[r2SCAN+rVV10] monoclinic LaNCl (C2/m): mean atomic volume = 21.7 A^3/atom
[r2SCAN+rVV10] tetragonal BaAg4CsTe4 (P4/mmm): mean atomic volume = 30.2 A^3/atom
[r2SCAN+rVV10] BaMgI4 (P4/nbm): mean atomic volume = 42.6 A^3/atom
[r2SCAN+rVV10] orthorhombic ordered Hf0.5Zr0.5I3 (Pmm2): mean atomic volume = 37.9 A^3/atom
[DFT (r2SCAN)] orthorhombic In2Au5Pt (Pmm2): mean atomic volume = 18.0 A^3/atom
[DFT (PBE)] chalcopyrite CuInS2 (I-42d): mean atomic volume = 21.8 A^3/atom; vs lab value: volume = 21.04 Å³/atom (diffraction)
[r2SCAN+rVV10] rhombohedral SnInBr3 (R3c): mean atomic volume = 33.8 A^3/atom
[DFT (r2SCAN)] tetragonal PbAu2Ca2 (P4/mbm): mean atomic volume = 24.9 A^3/atom; vs lab value: volume = 24.72 Å³/atom (293 K, diffraction)
[DFT (PBEsol)] orthorhombic LuLiOF2 (Pbcm): mean atomic volume = 11.5 A^3/atom
[DFT (r2SCAN)] rhombohedral WTaC2 (R3m): mean atomic volume = 10.8 A^3/atom
[DFT (r2SCAN)] tetragonal InAuLa2 (P4/mmm): mean atomic volume = 28.8 A^3/atom
[DFT (PBE)] ScSnS2Cl (Pnma), no spin: mean atomic volume = 27.9 A^3/atom
[r2SCAN+D4] monoclinic (C4H4N2)(Br2) (C2/m): mean atomic volume = 13.7 A^3/atom
[r2SCAN+rVV10] monoclinic CoMnO4H (P21): mean atomic volume = 7.7 A^3/atom
[DFT (r2SCAN)] monoclinic PdO2H2 (C2): mean atomic volume = 9.0 A^3/atom
[r2SCAN+U] triclinic VCr2O7 (P1): mean atomic volume = 13.0 A^3/atom
[DFT (r2SCAN)] orthorhombic SrLiAs (Pnma): mean atomic volume = 23.2 A^3/atom; vs lab value: volume = 23.13 Å³/atom (295 K, diffraction)
[DFT (PBE)] orthorhombic In2PdLa (Cmcm): mean atomic volume = 24.3 A^3/atom; vs lab value: volume = 23.24 Å³/atom (diffraction)
[DFT (r2SCAN)] Li2Ca (Fd-3m): mean atomic volume = 28.5 A^3/atom; vs lab value: volume = 28.94 Å³/atom (diffraction)
[DFT (r2SCAN)] orthorhombic AuPdMn (Cmmm): mean atomic volume = 15.7 A^3/atom
[DFT (r2SCAN)] rhombohedral RhMnH2 (R-3m): mean atomic volume = 8.4 A^3/atom
[DFT (r2SCAN)] tetragonal SnAl2Ni4Mg (P4/mmm): mean atomic volume = 13.1 A^3/atom
[DFT (r2SCAN)] orthorhombic vanadium pentoxide (V2O5) (Fdd2): mean atomic volume = 18.4 A^3/atom; vs lab value: V2O5 (Pmmn): volume = 12.65 Å³/atom (diffraction)
[DFT (r2SCAN)] Ca2CdIrO6 (R-3): mean atomic volume = 12.9 A^3/atom